Task: estimate the DFT-PBEsol result for V3Fe4 (I4/mmm, no. 139) ((001) in-plane biaxial strain of +2%, no out-of-plane cell relaxation) (remark: doubtful).
Answer: magnetic moment per atom 0.9 Bohr magnetons per atom

Q: What does MACE-MPA-0 (machine-learned potential) give for TiMo2AlC2 MAX phase?
A: The second-order elastic constant C44 is 126.6 GPa, the Poisson's ratio (Hill) is 0.260, the longitudinal wave speed cL in a polycrystal is 7.671 km s⁻¹, the transverse acoustic velocity vT in polycrystalline form is 4.367 km s⁻¹ and the Debye temperature from elastic wave velocities is 628.9 K.

Q: What does HSE06+D3 give for beta-GaSe (+2% [11-20] uniaxial strain, lateral dimensions fixed)?
A: The calculated band gap Eg is 1.7 eV.
In the lab, unstrained GaSe (P63/mmc) shows a band gap of 2.0 eV.

Task: estimate the hybrid DFT (HSE06) result for MgIrRuNiC (Pmmm, no. 47).
Answer: calculated band gap Eg 0.0 eV

Q: What does HSE06+BSE give for Sr2MgTe3 (P-3m1)?
A: The n(589 nm) with excitonic effects is 2.954.

Q: What does SevenNet-0 (machine-learned potential) give for HfZrTaO6 (I4mm)?
A: The mean atomic volume is 11 Å^3/atom.

Q: What does DFT-PBEsol give for NiAs-type AlAs (P6_3/mmc, no. 194)?
A: The average DOS within approximately ±0.2 eV of the Fermi level is 0.208 states/eV per atom and the Fermi velocity averaged over the Fermi surface is 6.650 10⁵ m/s.

Q: What does HISS give for ordered AgSn0.5Ge0.5SiP3 (P1, no. 1) (P1 configuration, 43% heteroatomic pairs)?
A: The calculated band gap Eg is 0.7 eV.

Q: What does DFT-PBEsol give for Sr2RhCdN (P4/mmm)?
A: The B0 is 68 GPa.

Task: estimate the DFT (r2SCAN) result for Ru3Ni3Ge2Si2 (Cm, no. 8) (biaxially strained by -0.5% in the (010) plane).
Answer: mean atomic volume 14 Å^3/atom

Task: estimate the DFT (r2SCAN) result for Co2Ni2AgAl5 (P2/m) (at 4 GPa).
Answer: maximum distance from Al to its first-shell neighbors 3.089 Å and volume change -2.258 %

Q: What does PBEsol+D3 give for CuC2N3 (Cmcm, no. 63) (shear strain of +3.6% between the [001] and [100] directions)?
A: The calculated smallest direct gap is 1.988 eV.